First-principles data

| compound | symmetry | measured | method | remark | result |
|---|---|---|---|---|---|
| B1 CrN | - | - | optB88-vdW | the same as without the splitting, since it is a metal in optB88-vdW | highest Γ-point phonon frequency including LO-TO splitting 537 cm⁻¹ |
| Zn4Si2O7(OH)2·H2O | Imm2 | formation enthalpy -3865 kJ/mol for Zn4Si2H4O10 (298.15 K, melt solution calorimetry) | PBE0 | - | ΔEf -1.84 eV per atom |